HSE run on Rb2O8IBr in I-4m2, at 2.5 GPa finished: cell volume per atom = 18 Å3/atom
rev-vdW-DF2 run on β-GaS, [11-20] axis strained uniaxially by +1.5% finished: cell volume per atom = 22 Å3/atom [experimental value: unstrained GaS (P63/mmc): volume = 21.57 Å³/atom (diffraction)]